DFT results

According to MACE-MPA-0 (machine-learned potential), SiGeO4 (space group I41md) has a V/N of 8.9 A^3/atom.

At the GGA-PBE level, C54 titanium digermanide (space group Fddd, orthorhombic) shows a V/N of 16.2 A^3/atom. Experimentally, it has a volume of 15.97 Å³/atom (diffraction).